DFT results

Q: What does PBE+D3(BJ) give for MoNbS2Se2 (P3m1)?
A: The volume per atom is 19.1 A^3/atom.

Q: What does PBE give for MnFe2CoPt8 intermetallic (Pmm2)?
A: The volume per atom is 14.6 A^3/atom.

Task: estimate the MACE-MPA-0 (machine-learned potential) result for BaSrTi2O6 (barium strontium titanium oxide) (Pm).
Answer: volume per atom 12.9 A^3/atom

Q: What does CHGNet 0.3.0 (machine-learned potential) give for BaCdAs2O7 (P-1) (+1.5% biaxial strain in the (001) plane)?
A: The volume per atom is 15.8 A^3/atom.

Task: estimate the WC result for MgZnSeTe (Pmm2) ((001)-plane biaxial strain: +1%).
Answer: volume per atom 28.3 A^3/atom

Q: What does CHGNet 0.3.0 (machine-learned potential) give for ordered Ge0.25Si0.75C (P3m1) (at 10 GPa)?
A: The volume per atom is 10.6 A^3/atom.

Q: What does vdW-DF-cx give for fcc Ca (at 2 GPa)?
A: The volume per atom is 37.0 A^3/atom.
As measured, Ca (Fm-3m) at ambient pressure has a volume of 43.93 Å³/atom (298 K, diffraction).

Task: estimate the RPBE result for PtAsCu6 (Fm-3m).
Answer: volume per atom 13.5 A^3/atom

Task: estimate the PET-MAD-S 1.6 (machine-learned potential) result for BaCd2Sb2 (P-3m1).
Answer: volume per atom 32.7 A^3/atom

Q: What does PET-OMat-S (machine-learned potential) give for ZrTaTi2Si4 (zirconium tantalum titanium silicide) (Pmmm) (at 2 GPa)?
A: The volume per atom is 15.6 A^3/atom.

Task: estimate the LDA result for Hf2SiN4 (Pm).
Answer: volume per atom 13.9 A^3/atom

Q: What does PBE give for Y3MnCo (Pnnm)?
A: The volume per atom is 23.4 A^3/atom.